Calculated properties

Q: What does r²SCAN+rVV10 give for ThTeS in Pnma?
A: The ρ is 8.25 g/cc, the signed distance to the hull of all other phases (positive above) is -98 meV per atom and the cohesive energy is 5.95 eV/atom.

Task: estimate the GGA-PBEsol result for RbBiRh2O6 in R-3.
Answer: magnetic moment per atom 0.00 Bohr magnetons per atom

Task: estimate the HSE06 result for ZnHfF6 in R-3.
Answer: theoretical direct gap Eg^dir 9.16 eV

Q: What does r²SCAN give for the (01-12) surface of Li2Cu3Ge in R-3m?
A: The E_surf is 1.06 J m⁻².

In experiments on Cs2TiCl6 (Fm-3m), the optical gap is 2.54 eV (film, optical absorption onset).
Task: estimate the HSE06 result for vacancy-ordered double perovskite cesium hexachlorotitanate.
Answer: theoretical band-gap energy 3.57 eV

Q: What does r²SCAN give for a (1 1 0)-oriented surface of tantalum oxynitride in P213?
A: The E_surf is 0.96 J m⁻².

When PtO2 (Pa-3) is measured, the bulk modulus is 314 GPa.
Task: estimate the r²SCAN result for beta-platinum dioxide in Pnnm.
Answer: compression modulus 237 GPa

Task: estimate the RPBE result for a (0 0 1)-oriented surface of Pt2PbBi2Sb in Pm.
Answer: hydrogen adsorption energy calculated with the RPBE functional -0.15 eV, CO adsorption energy (RPBE) -0.75 eV and RPBE-calculated ΔE_ads(H) − ΔE_ads(CO) 0.60 eV

Task: estimate the two-component LDA result for Y3Ni2Si3 in Cmcm.
Answer: perfect-crystal positron annihilation lifetime 161 ps

Task: estimate the GGA-PBE result for a (1 1 0)-oriented surface of zincblende mercury telluride.
Answer: E_surf 0.11 J m⁻²

Task: estimate the r²SCAN result for the (111) surface of Tc3As7 in Im-3m.
Answer: E_surf 0.92 J m⁻²

Task: estimate the r²SCAN result for Ba4PdPt3 in P-3m1.
Answer: theoretical band-gap energy 0.00 eV

Q: What does r²SCAN+rVV10 give for Ba2LaRh3Si3 in Pmmn?
A: The volume is 25.9 Å3/atom.

Task: estimate the r²SCAN result for LaRuPO in P4/nmm.
Answer: volume 17.4 Å3/atom

Task: estimate the GGA-PBEsol result for W3ReGeAs5 in Cm.
Answer: enthalpy of formation -0.13 eV/atom

Task: estimate the r²SCAN result for CaUSi in P4/nmm.
Answer: enthalpy of formation -0.31 eV/atom

Q: What does VASP (PBEsol with hybrid band edges) give for cubic GaN, doped with 10^16.5 cm⁻³ Mg, grown at 1150 °C with anion share 1 and 10^−1 bar of hydrogen, annealed at 800 °C (remark: hydrogen from H2 or its compound with the anion, whichever gives it the lower chemical potential)?
A: The acceptor level above the valence band maximum is 0.127 eV.

Task: estimate the r²SCAN+rVV10 result for Li3TaTe4 in P-43m.
Answer: enthalpy of formation -0.74 eV/atom

Q: What does r²SCAN give for GdCu in Pm-3m?
A: The enthalpy of formation is -0.17 eV/atom.

Q: What does HSE (33% exact exchange) defect energies in mass action give for SnSe containing 10^19.5 Na atoms/cm³, grown at 500 °C and anion richness 1 (0 = anion-poor, 1 = anion-rich)?
A: The log10 hole carrier concentration (cm-3) is 19.52, the log10 of the number of compensating elementary charges per cm³ is 15.47, the log10 dopant solubility [cm^-3] is 19.61 and the supersaturation Δμ is -0.0349 eV.

Q: What does r²SCAN give for α-tungsten diphosphide?
A: The enthalpy of formation is -0.38 eV/atom.

Q: What does our DFT code (PBEsol) give for Si: the Si(001) surface with 2 N and 2 H added, structure 18f26c?
A: The net change in energy since the start is -2.46 eV.

Task: estimate the HSE06, with the vacuum from r²SCAN result for the (01-11) surface of Sc2O3 in P-3m1.
Answer: ionization energy I from DFT-HSE06 6.76 eV and HSE06 electron affinity 1.60 eV

Q: What does r²SCAN give for PaCF in R-3m?
A: The Wulff-averaged surface energy is 0.73 J m⁻², the area fraction of the dominant facet family in the Wulff shape is 55 %, the flatness of the Wulff construction is 2.51, the elongation of the crystal's equilibrium form is 1 and the formation energy of a 5 nm nanoparticle is -1.923 eV/atom.